DFT results

According to MACE-MPA-0 (machine-learned potential), CaC2-type yttrium dicarbide (biaxially strained by +1% in the (100) plane) has an energy relative to the unstrained cell of 2.669 meV/atom and a mean in-plane stress, positive in tension of 2.995 GPa.
According to r2SCAN meta-GGA, InAl$_3$B$_2$N$_6$ in P3m1 (remark: doubtful: it includes the strain energy of another functional's geometry) has a formation energy of -0.82 eV/atom.
According to PET-OMAD-S (machine-learned potential), GaBiYN3 in P3m1 has a volume of 13.3 Å³/atom.
According to WC, a two-dimensional crystal of tin selenide (SnSe) (under an in-plane biaxial strain of -0.75%) has an ionization potential of 4.25 eV.
At the PET-OMAD-S+D3(BJ) (machine-learned potential) level, cubic perovskite cesium calcium fluoride (biaxially strained by +1% in the (001) plane) shows a volume of 17.9 Å³/atom.
According to DFT (PBE), NbVC$_2$ in R$\bar{3}$m has a density of states within about 0.2 eV of the Fermi level of 0.447 states/eV per atom and a mean Fermi velocity of 4.700 10⁵ m/s.
According to DFT-LDA, InCuSc2O4 in P-6m2 has a formation energy of -2.70 eV/atom.
At the r2SCAN meta-GGA level, CdZnSSe in Pmm2 (uniaxially strained by +3.6% along [010]) shows a hole mass (harmonic mean over directions) of 0.331 m_e.
According to DFT-LDA, Co$_3$Cu$_2$ in Immm (+1.6% strain along the [100] axis, no transverse cell relaxation) has a density of states within about 0.2 eV of the Fermi level of 1.063 states/eV per atom, a spin polarisation near the Fermi level of -66.31 %, a largest spin moment on one atom of 1.470 μB, an energy relative to the unstrained cell of 2.778 meV/atom and a uniaxial stress, positive in tension of 5.675 GPa.
At the DFT (PBE) level, SnSiC$_2$ in P6$_3$mc (uniaxially strained by -1.5% along [0001]) shows a static dielectric constant of 12.1.
At the optB88-vdW level, TaMoSe$_4$ in Cm (biaxially strained by +2% in the (100) plane) shows a computed band gap of 0.00 eV.
At the DFT (PBEsol) level, BST50 (BaSrTi$_2$O$_6$) in Fm$\bar{3}$m (pressure: 20 GPa) shows a computed band gap of 2.00 eV. When BaSrTi2O6 (alloy, Pm-3m) is measured, the band gap is 3.46 eV (film, optical absorption edge).
At the LAK level, DyFeCo4 in P-6m2 shows a computed band gap of 0.00 eV.
At the HSE06 hybrid DFT level, a two-dimensional crystal of W$_2$S$_3$Se (remark: doubtful) shows an ionization potential of 5.69 eV.
At the DFT (PBE) level, FeSi-type ruthenium monosilicide shows a computed band gap of 0.22 eV. In the lab, RuSi (P213) shows a band gap of 0.31 eV (activated resistivity).
According to optB88-vdW, TiNb2N3 in P-3m1 has a volume of 10.4 Å³/atom.
According to TPSS, InAl$_5$N$_5$As in P3m1 has a computed band gap of 0.00 eV.
At the DFT (PBEsol) level, Ti2NbVS8 in Pmmm shows a formation energy of -1.06 eV/atom.
According to DFT (PBE), CsNaCd$_8$Sb$_6$ in Pmmm has a volume of 32.0 Å³/atom.
At the DFT (PBEsol) level, a sheet of TiMoSe2Te2 shows a formation energy of -0.57 eV/atom.
According to HSE06@PBE, a two-dimensional crystal of In$_6$Se$_5$S (under an in-plane biaxial strain of -2.4%) has a computed smallest direct gap of 2.895 eV.
According to r²SCAN+D3(BJ), selenium (Se) in Pmma (biaxially strained by +3% in the (001) plane) has a volume of 24.1 Å³/atom. Experiment gives unstrained Se (P21/c) a volume of 28.47 Å³/atom (173 K, diffraction).
At the GFN1-xTB (tight binding) level, Ti$_5$WC$_3$ in Cm (under +3.38% shear between [010] and [100]) shows an energy relative to the unstrained cell of 4.330 meV/atom and a shear stress of 3.414 GPa.
At the HSE06 hybrid DFT level, a two-dimensional crystal of WSeTe (in-plane uniaxial ε = +1%, ⊥ shortest lattice translation) shows a computed band gap of 1.92 eV.